Computed values

With r²SCAN, we obtain for the (11-20) surface of Zr6AlN (space group R-3) (12.6 Å film) a calculated band gap of 0.0 eV.
Calculations on HfTe4Ti (space group P2/m, no. 10) with rVV10 yield a calculated band gap of 0.0 eV.
With optB88-vdW, we obtain for AgGa3La2Pd4 (space group P-4m2, no. 115) a calculated band gap of 0.0 eV.
With HSE06, we obtain for the (100) facet of Ta8W (space group I4/mmm, no. 139) (9.8 Å slab) a calculated band gap of 0.0 eV.
Calculations on the (11-20) facet of cesium hexafluoroaurate (CsAuF6) (space group R-3, no. 148) (11.9 Å slab) with PBEsol yield a calculated band gap of 2.3 eV.
With HSEsol, we obtain for Hf2Ni2BiSb (space group C2/m) a calculated band gap of 0.0 eV.
With HISS, we obtain for Po3Ra2Sr (space group P-3m1, no. 164) a calculated band gap of 2.4 eV.
With AM05, we obtain for the (100) surface of La2NiGaSi2 (space group Imm2) (8.3 Å film) a calculated band gap of 0.0 eV.
Calculations on FeCoNi10 (space group C2/m) with r²SCAN yield a calculated band gap of 0.0 eV.
With vdW-DF3-opt2, we obtain for Sc4AsTe3 (space group I4/mmm) a calculated band gap of 0.0 eV.
Calculations on Y5PtS4 (space group I4/mmm) with HSEsol yield a calculated band gap of 0.0 eV.
Calculations on ScSbTe (space group Pnma) with optB88-vdW (remark: doubtful: the gap is so narrow that the bands may be crossed or inverted) yield a calculated band gap of 0.1 eV.
With HSE06, we obtain for the (10-10) facet of AgIn3La3Rh2 (space group P-62m, no. 189) (19.6 Å slab) a calculated band gap of 0.0 eV.
With MS0, we obtain for the (100) surface of BaSrCa2Sb2O (space group I4mm) (12.0 Å film) a calculated band gap of 0.0 eV.
Calculations on the (010) facet of Cu2GeHgS3Se (space group Cm, no. 8) (11.7 Å slab) with HISS yield a calculated band gap of 2.1 eV.
Calculations on the (001) facet of AlCu5Ni6 (space group Immm, no. 71) (5.3 Å slab) with r2SCAN+rVV10 yield a calculated band gap of 0.0 eV.
With HSE06, we obtain for the (11-20) facet of AlBa2Pt (space group R3m, no. 160) (8.9 Å slab) a calculated band gap of 0.0 eV.
Calculations on the (100) facet of As2FeU (space group P4/nmm, no. 129) (3.9 Å slab) with r²SCAN (remark: doubtful) yield a calculated band gap of 0.0 eV.
With AK13, we obtain for Lu3NbO7 (space group Cmcm, no. 63) a calculated band gap of 3.1 eV. In the lab, Lu3NbO7 (alloy, Fm-3m) shows a band gap of 3.8 eV (absorption edge in optical transmission).
With PBEsol, we obtain for the (0001) facet of GaRh2Sc4 (space group R-3m, no. 166) (7.3 Å slab) a calculated band gap of 0.0 eV.
With HSE06, we obtain for BrCl4InK4 (space group Cm, no. 8) a calculated band gap of 4.1 eV.
Calculations on the (001) facet of Al6Rh5Ru (space group Immm, no. 71) (6.3 Å slab) with PBEsol yield a calculated band gap of 0.0 eV.
Calculations on the (10-10) facet of Sb2Sc6W (space group P-62m, no. 189) (13.1 Å slab) with mBEEF (remark: doubtful: so small a gap may close between the k-points) yield a calculated band gap of 0.0 eV.
Calculations on the (101) facet of Al4V2Y (space group I4/mmm, no. 139) (8.2 Å slab) with r²SCAN yield a calculated band gap of 0.0 eV.